Q: What does GGA-PBEsol give for LaPdCuZn [R3m] (-1.2% biaxial strain in the (11-20) plane)?
A: The density of states within about 0.2 eV of the Fermi level is 0.588 states/eV per atom, the mean Fermi velocity is 4.924 10⁵ m/s, the energy relative to the unstrained cell is 2.099 meV/atom and the mean in-plane stress, positive in tension is -1.584 GPa.

Q: What does OFR2 give for cubic Y3LuO [#221]?
A: The calculated band gap is 0.00 eV.

Task: estimate the GGA-PBEsol result for chalcopyrite CuAlS2 [#122] (at 8 GPa) (remark: without LO-TO splitting).
Answer: top optical phonon 485 cm⁻¹
Experiment gives CuAlS2 (I-42d) at ambient pressure a highest zone-centre phonon of 446 cm⁻¹ (single crystal, 300 K, Raman scattering).

Q: What does r²SCAN give for cubic HfFe4Pd [#216] (+6.75% shear strain between [110] and [001])?
A: The lowest optical phonon at the zone centre (negative if imaginary) is 109.0 cm⁻¹.

Task: estimate the PET-OMat-S (machine-learned potential) result for tetragonal Al2CS [#115] (+6.75% shear strain between [001] and [110]).
Answer: energy relative to the unstrained cell 17.37 meV/atom and shear stress 5.381 GPa

Task: estimate the r2SCAN+D4 result for Mg2SeBr2 [P-3m1].
Answer: hole mass (harmonic mean over directions) 0.564 m_e

Task: estimate the MACE-MPA-0 (machine-learned potential) result for rhombohedral Cd2YBiO6 [#146].
Answer: energy of formation -1.78 eV per atom

Q: What does GGA-PBEsol give for tetragonal LaPd2GeSi [#107] (on the lattice of LaCu2GeSi)?
A: The density of states within about 0.2 eV of the Fermi level is 0.571 states/eV per atom.

Task: estimate the GGA-PBEsol result for orthorhombic Zr2NbIr2 [#71] (on the lattice of Zr2NbCo2).
Answer: mean distance to the nearest neighbour 2.547 Å and mean distance from the Ir site to its 3 nearest neighbours 2.390 Å

Task: estimate the r2SCANh result for RbCdAs [P4/nmm].
Answer: calculated smallest direct gap 1.051 eV

Task: estimate the GGA-PBEsol result for orthorhombic CaAu2 [#74].
Answer: resistivity at 300 K 11.1 μΩ cm

Q: What does PET-OMat-S (machine-learned potential) give for rhombohedral CaAgZn2 [#166]?
A: The volume is 21.8 Å³ per atom.

Q: What does r²SCAN give for trigonal ordered CrS1.5Se0.5 [#156] (at 8 GPa)?
A: The calculated band gap is 0.00 eV.

Q: What does r²SCAN give for triclinic ordered K0.5Na0.5ICl2 [#2]?
A: The energy of formation is -1.24 eV per atom.

Task: estimate the HSE06 result for PdSnSb2 [Cmmm].
Answer: density of states within about 0.2 eV of the Fermi level 0.399 states/eV per atom, mean Fermi velocity 8.219 10⁵ m/s, shear modulus (Hill average) 17.80 GPa, Young's modulus (Hill average) 49.26 GPa, Poisson's ratio (Hill average) 0.384 and longitudinal speed of sound in a polycrystal 3.440 km/s

Task: estimate the HSE06 result for AgAlSn [F-43m] (on the lattice of PtAlSn).
Answer: lowest optical phonon at the zone centre (negative if imaginary) 184.7 cm⁻¹